Calculated properties

A neutral vacancy on the Al sublattice (v_Al) in V6AlSb (Pm-3, cubic) (32-atom cell) was studied in vdW-DF, where its density of states within about 0.4 eV of the Fermi level equals 1.331 states/eV per atom, its net spin moment of the cell equals 2.695 μB and its largest spin moment on one atom equals 0.144 μB.
MgZn3 (P63/mmc) was studied in r²SCAN, where its theoretical band gap equals 0.0 eV.
Within HSE06@PBE, MgCdZn2O4 (Cm, monoclinic) is found to have a theoretical smallest direct gap of 2.331 eV.
A neutral vacancy on the Re sublattice (V_Re) in ReAg2Cl6 (R-3, rhombohedral) (36-atom cell) was studied in rev-vdW-DF2, where its theoretical gap between filled and empty levels equals 0.000 eV.
A neutral vacancy on the C sublattice (V_C) in ZnCdC2O6 (R-3, rhombohedral) (40-atom cell, from the pure elements) was studied in LDA (remark: doubtful: it includes the strain energy of another functional's geometry), where its formation energy equals 9.7 eV.
K2BiSbF12 (Cmmm, orthorhombic) was studied in SCAN (remark: doubtful: it includes the strain energy of another functional's geometry), where its energy of mixing from KBiF6 and KSbF6 in the P42/mcm structure equals 0.408 meV/atom.
Within SevenNet-0 (machine-learned potential), Cu incorporated on the Ni sublattice (Cu_Ni) in Hf2PtNiGe2 (P-4m2, tetragonal) (1 in 4) is found to have a substitution energy of 0.9 eV.
Within PBEsol, the (11-20) surface of TaSi3C4 (P3m1) (6.3 Å film) is found to have a surface energy of 2.3 J/m².
CaCuP (P63/mmc) was studied in r²SCAN, where its lattice constant a equals 4.014 Å, its lattice constant c equals 7.900 Å, its density equals 4.054 g/cm³, its mean distance to the nearest neighbour equals 2.560 Å and its shortest distance between two atoms equals 2.318 Å. In the lab, CaCuP (P63/mmc) shows a = 4.055 Å (X-ray diffraction).
Ni incorporated on the Ti sublattice (Ni_Ti) in cubic strontium titanium trioxide (1 in 8) was studied in PBEsol, where its substitution energy equals 8.2 eV.
TiRuIr2O8 (Pmmm, orthorhombic) was studied in PBE, where its lattice constant a equals 3.118 Å, its lattice constant b equals 6.446 Å and its lattice constant c equals 6.450 Å.
Sb incorporated on the Bi sublattice (Sb_Bi) in C15 KBi2 (1 in 16) was studied in SCAN (remark: doubtful: the k-mesh, or the interpolation on it, may be too coarse), where its density of states within about 0.4 eV of the Fermi level equals 0.269 states/eV per atom.
SnGeO4 (P-421m) was studied in PBE+D3(BJ) (remark: doubtful: it includes the strain energy of another functional's geometry), where its formation energy equals -1.6 eV per atom.
Within r²SCAN, a neutral Ru-on-Al antisite defect (Ru_Al) in CsCl-type ruthenium monoaluminide (32-atom cell, Ru-rich) is found to have a formation energy of 1.2 eV.
Within PBE+D3(BJ), a 2D sheet of 3R-MoSSe (R3m, rhombohedral) (1 layer) (remark: doubtful) is found to have an ionization potential of 5.2 eV.
Sn2SiGeO8 (Immm) was studied in r2SCAN+rVV10, where its hole mass (harmonic mean over directions) equals 1.472 m_e.
Within r²SCAN, Ga incorporated on the Mg sublattice (Ga_Mg) in MgCdHgTe3 (P3m1, trigonal) (1 in 4) is found to have a lattice constant a of 4.643 Å, a lattice constant c of 11.23 Å, a mean distance from the doped site to its 4 nearest neighbours of 2.786 Å and a change in volume per atom of 0.263 %.
Within MACE-MPA-0+D3(BJ) (machine-learned potential), Al3N2P (Imm2, orthorhombic) is found to have an elastic Debye temperature of 699.4 K.
Within PBEsol, BiOBr (Pnma) is found to have a mean electron effective mass of 0.58 electron masses.
Within r²SCAN, Cd2Hg6SSeTe6 (Pm, monoclinic) is found to have an energy of mixing from Cd8SSeTe6 and Hg8SSeTe6 in the Pmm2 structure of 3.428 meV/atom.
Sn substituting for As (site 2 of 2) in Ga2PAs (R3m) (1 in 8) was studied in BLYP+D3 (remark: doubtful: it includes the strain energy of another functional's geometry), where its substitution energy equals 1.7 eV.
A neutral Mg-on-Hf antisite defect (Mg_Hf) in MgHfB4 (Pmmm, orthorhombic) (24-atom cell, from the pure elements) was studied in PET-OMAD-S (machine-learned potential), where its formation energy equals 2.8 eV.
Within PET-MAD-S 1.6 (machine-learned potential), a neutral Se-on-S antisite in Li3PS2Se2 (Fmm2) (32-atom cell, from the pure elements) is found to have a formation energy of 0.4 eV.
HfNbCN (R3m, rhombohedral) was studied in PBE, where its density of states within about 0.2 eV of the Fermi level equals 0.340 states/eV per atom and its mean Fermi velocity equals 6.491 10⁵ m/s.